{"compound": "As8 Ni4 Si1", "space_group": "I4_1/a, #88", "method": "PBE", "total magnetic moment per atom [Bohr magnetons per atom]": 0.00}
{"compound": "As1 Ga2 In1 P2", "space_group": "Imm2, #44", "system": "+2.4% uniaxial strain along [100], other dimensions held", "method": "PBEsol", "calculated direct band gap [eV]": 0.580}
{"compound": "Ge1 Hf1 O8 Si2", "space_group": "Cmm2, #35", "method": "PBEsol", "compression modulus [GPa]": 253}
{"compound": "TaRuN", "space_group": "P4/nmm", "method": "PBEsol", "calculated bandgap energy [eV]": 0.00}
{"compound": "1T-NiTe2", "space_group": "P-3m1", "system": "+0.75% biaxial strain in the (10-10) plane", "method": "PBE+D3(BJ)", "volume per atom [Å³/atom]": 22.0, "experiment": "unstrained NiTe2 (P-3m1): volume = 22.94 Å³/atom (diffraction)"}
{"compound": "Ga1 Lu3 O6", "space_group": "R3, #146", "system": "on the lattice of In3GaO6", "method": "PBE", "calculated bandgap energy [eV]": 4.12}
{"compound": "As1 In2 N1", "space_group": "P3m1, #156", "system": "+0.75% biaxial strain in the (0001) plane", "method": "PBE", "cell parameter a [Å]": 3.967, "lattice parameter c [Å]": 19.71, "D_calc [g/cm3]": 5.910, "average nearest-neighbor distance ⟨dNN⟩ [Å]": 2.341, "min. In–1NN distance [Å]": 2.171, "distance from In to its farthest first-shell neighbor [Å]": 2.642}
{"compound": "Ge1 Si1 Ti1 Zr1", "space_group": "Pm, #6", "system": "+1.6% uniaxial strain along [010], other dimensions held", "method": "r2SCAN", "density of electronic states g(E) within roughly 0.4 eV on either side of the Fermi level [states/eV per atom]": 0.377}